{"formula": "Ba4BiSbO8", "sg": "Cmmm", "xc": "PBEsol", "lowest optical phonon at the zone centre (negative if imaginary) [cm⁻¹]": -100.5, "mean electronic relative permittivity": 4.989, "long-wavelength refractive index (mean over directions)": 2.233}
{"formula": "In2Ni3Te2", "sg": "R-3m", "xc": "SevenNet-0 (machine-learned potential)", "volume [Å³ per atom]": 19.5}
{"formula": "AlGaO2S2Zn", "sg": "C2", "xc": "PBEsol", "volume [Å³ per atom]": 16.2}
{"formula": "MoO3", "sg": "P6_3", "case": "ε_biax = -2.4% in the (10-10) plane", "xc": "PBEsol", "computed smallest direct gap [eV]": 2.311, "experiment": "MoO3 (orthorhombic alpha-MoO3, Pnma): smallest direct gap = 3.2 eV (nanostructure, diffuse reflectance spectroscopy)"}
{"formula": "BaCaGa", "sg": "I4mm", "xc": "r2SCAN", "density [g/cm³]": 3.792, "mean distance to the nearest neighbour [Å]": 3.259, "lattice constant a [Å]": 3.908, "lattice constant c [Å]": 14.17, "mean distance from the Ga site to its 12 nearest neighbours [Å]": 3.513}
{"formula": "AlB2N3", "sg": "Cmc21", "case": "+1% biaxial strain in the (001) plane", "xc": "B3LYP", "computed smallest direct gap [eV]": 6.462}
{"formula": "YNiAuZn", "sg": "R3m", "case": "+2.25% biaxial strain in the (0001) plane, other dimensions held", "xc": "r2SCAN", "remark": "without LO-TO splitting", "highest zone-center phonon frequency [cm⁻¹]": 191}
{"formula": "ZrMoZn4", "sg": "F-43m", "case": "-0.5% biaxial strain in the (111) plane", "xc": "PBEsol", "remark": "without LO-TO splitting", "highest zone-center phonon frequency [cm⁻¹]": 333}
{"formula": "Co2SnZr", "sg": "I4/mmm", "xc": "r2SCAN", "density of states within about 0.4 eV of the Fermi level [states/eV per atom]": 0.289, "spin polarisation near the Fermi level [%]": 39.13, "largest spin moment on one atom [μB]": 1.235}
{"formula": "Al2Co3V", "sg": "P4/mmm", "case": "ε_[001] = -1.2%, uniaxial", "xc": "HSE06", "computed band gap [eV]": 0.00}
{"formula": "V2W3N5", "sg": "P-6m2", "xc": "HSE06", "remark": "doubtful: it includes the strain energy of another functional's geometry", "formation energy [eV per atom]": -0.58}
{"formula": "Sr2ZnCdO2Te2", "sg": "Cm", "xc": "SevenNet-0 (machine-learned potential)", "volume [Å³ per atom]": 26.0}
{"formula": "Au9LiPd2", "sg": "P-3m1", "xc": "r²SCAN+rVV10", "formation energy [eV per atom]": -0.18}
{"formula": "Ge2C3", "sg": "C2/m", "xc": "mBJ", "computed smallest direct gap [eV]": 1.248}
{"formula": "Cs2SnTe4Zn", "sg": "I-42m", "xc": "r2SCAN", "volume [Å³ per atom]": 39.2}
{"formula": "ordered Mg0.25Cd0.75O", "sg": "P-43m", "case": "ε_[110] = -1.5%, uniaxial", "xc": "MACE-MPA-0+D3(BJ) (machine-learned potential)", "remark": "without LO-TO splitting", "highest zone-center phonon frequency [cm⁻¹]": 499}
{"formula": "AgV5", "sg": "P2/m", "xc": "rev-vdW-DF2", "density of states within about 0.4 eV of the Fermi level [states/eV per atom]": 1.062}
{"formula": "CaCuTeF", "sg": "P4/nmm", "xc": "PBEsol+D3(BJ)", "volume [Å³ per atom]": 17.4}
{"formula": "BGa3P4", "sg": "Pmm2", "xc": "MGGAC", "mean electron effective mass [electron masses]": 0.46}
{"formula": "Fe2BC", "sg": "Amm2", "xc": "r2SCAN", "volume [Å³ per atom]": 8.3}
{"formula": "MoN4RuTi2", "sg": "P-6m2", "case": "in the unit cell of Ti2NbMoN4", "xc": "rev-vdW-DF2", "density of states within about 0.2 eV of the Fermi level [states/eV per atom]": 0.576}
{"formula": "AgGa3As2Se2", "sg": "P-4m2", "xc": "PBEsol", "remark": "without LO-TO splitting", "highest zone-center phonon frequency [cm⁻¹]": 269}
{"formula": "CNNbRu", "sg": "Amm2", "case": "in the unit cell of RuMoCN", "xc": "r2SCAN", "remark": "doubtful: the average over energy may be far from the value at the Fermi level itself, and can even change the other way", "density of states within about 0.2 eV of the Fermi level [states/eV per atom]": 0.463}
{"formula": "AlInPSb", "sg": "Pmm2", "case": "in the unit cell of InGaPSb", "xc": "HSE06", "computed smallest direct gap [eV]": 0.923}
{"formula": "Al2GaN3", "sg": "Immm", "case": "ε_[010] = -2.4%, uniaxial", "xc": "r2SCAN", "longest distance from Al to its first shell of neighbours [Å]": 2.073, "mean transverse strain [%]": 0.780}
{"formula": "TaIrCoAl", "sg": "R3m", "xc": "PBEsol+DMFT", "largest lasting moment of a d shell in the paramagnet [μB]": 1.626, "largest instantaneous moment of a d shell [μB]": 1.901}
{"formula": "KNaRbSb", "sg": "F-43m", "xc": "MACE-MPA-0 (machine-learned potential)", "shear modulus (Hill average) [GPa]": 4.95, "Young's modulus (Hill average) [GPa]": 13.18, "elastic constant C11 [GPa]": 21.78, "elastic constant C12 [GPa]": 8.58, "elastic constant C44 [GPa]": 4.08, "Poisson's ratio (Hill average)": 0.331}
{"formula": "In5NP2As2", "sg": "R3m", "case": "-2.4% biaxial strain in the (0001) plane", "xc": "HSE06", "volume [Å³ per atom]": 23.8}
{"formula": "BMg3N3", "sg": "P4/mmm", "case": "input structure in space group P4/mmm", "xc": "PBEsol", "bulk modulus [GPa]": 119}
{"formula": "Al2BrIS2", "sg": "Cm", "xc": "PET-OMat-S+D3(BJ) (machine-learned potential)", "bulk modulus [GPa]": 15}
{"formula": "BO6RuSr2", "sg": "Fm-3m", "xc": "PBEsol", "remark": "not the ground state; doubtful; without LO-TO splitting", "highest zone-center phonon frequency [cm⁻¹]": 740}
{"formula": "Ag2Zn", "sg": "Fmmm", "xc": "HSE06", "computed band gap [eV]": 0.00}